First-principles data

Crystal	Space group	System	Method	Remark	Result	experiment
Be2GaPN4	#31	-	r²SCAN	-	calculated density 4.23 g/cm^3; decomposition energy (negative if stable) -15 meV per atom; E_coh 5.18 eV atom⁻¹	-
rocksaline MgWN2	-	-	HSE06	-	HSE06 bulk modulus 288 GPa; G_HSE06 220 GPa; elastic modulus E at the HSE06 level 527 GPa	-
MoOsIr2 intermetallic	#63	-	r²SCAN	-	computed band gap 0.00 eV	-
LuMgAlSiO6	#7	-	r²SCAN	-	net spin moment 0.00 μB per atom	-
LiThPtIn intermetallic	#216	-	r²SCAN	-	bulk modulus K 106 GPa	-
ErNi4P2	P42/mnm	(211) surface, no spin	r²SCAN	-	vacuum work function 4.26 eV	-
titanium chromium boride (TiCr2B4)	#71	H at an interstitial site (H_i)	r²SCAN	-	total magnetic moment of the cell with one extra H atom relative to the pristine cell 0.03 μB	-
Mg2Rh intermetallic	#139	(001) face	r2SCAN+rVV10	-	vacuum work function 3.24 eV	-
cesium rubidium magnesium iodide (CsRb3MgI6)	#167	-	r2SCAN+rVV10	-	enthalpy of formation -1.59 eV atom⁻¹	-
MgNi4Th6N11	Immm	(001) surface	r2SCAN+rVV10	-	vacuum work function 3.42 eV	-
HfZn intermetallic	#221	(211) face	r²SCAN	-	vacuum work function 3.89 eV	-
vanadium platinum nitride (VPt2N)	#160	-	r²SCAN	-	enthalpy of formation -0.60 eV atom⁻¹	-
SrNiCu intermetallic	#74	-	r2SCAN+rVV10	-	calculated density 6.70 g/cm^3; E_coh 3.58 eV atom⁻¹; density of states at the Fermi level 0.275 per eV per atom	-
Ag23RhSnSb7O32	C2	(010) surface	r²SCAN	perhaps lowered by a distortion	surface energy per unit area 0.76 J m-2	-
Sr3Ir2O7	C2/c	-	r²SCAN	-	bulk modulus K 154 GPa	Sr3Ir2O7 (I4/mmm): bulk modulus = 157 GPa (298 K, synchrotron powder XRD in diamond anvil cell)
PbLa7GaAl7O24	R3	-	r2SCANh	-	computed band gap including spin-orbit coupling 1.48 eV	-
silver gold scandium oxide (AgAu3Sc4O8)	#166	(20-25) face	r²SCAN	-	surface energy per unit area 1.16 J m-2	-
indium sulfide (In2S3)	#60	-	GGA-PBEsol	-	calculated density 5.09 g/cm^3	In2S3 (I41/amd): density = 4.63 g/cm³
Zn7In5N8	P3m1	-	r²SCAN	-	V/N 15.7 Å³/atom	-
calcium thorium nitride (CaThN2)	#166	-	HSE06	-	computed smallest valence-to-conduction band separation at the same k-point 2.24 eV	-
La2EuO2	I4/mmm	-	r²SCAN	-	V/N 30.8 Å³/atom	-
YScMg14 intermetallic	#123	-	r²SCAN	-	bulk modulus K 42 GPa	-
Ti6Sn2C5	P-3m1	-	r²SCAN	-	net spin moment 0.00 μB per atom	-
AlZr3Si2S3	Pmmn	-	r²SCAN	-	net spin moment 0.00 μB per atom	-
Rh3BO6	#62	-	HSE06	-	computed band gap 2.25 eV	-
sodium scandium niobium oxide (Na26ScNb7O32)	#1	-	r²SCAN	-	net spin moment 0.00 μB per atom	-
Cs2Li2WAs2Se2	P2/c	-	r²SCAN	-	V/N 30.9 Å³/atom	-
BeCO3	#152	-	HSE06	-	computed band gap 8.06 eV	-
Ta2O5	C2/m	(100) surface	r²SCAN	-	surface energy per unit area 0.82 J m-2	-
RbZr2Ir3Pd2Al2As2	P63/mmc	-	r²SCAN	-	V/N 19.0 Å³/atom	-
Fe4Sb5Te3	#1	-	r²SCAN	-	calculated density 7.90 g/cm^3; decomposition energy (negative if stable) 77 meV per atom; E_coh 3.17 eV atom⁻¹; density of states at the Fermi level 0.22 per eV per atom	-
BaLuHO2	#74	-	r²SCAN	-	calculated density 7.40 g/cm^3; decomposition energy (negative if stable) 45 meV per atom; E_coh 5.53 eV atom⁻¹	-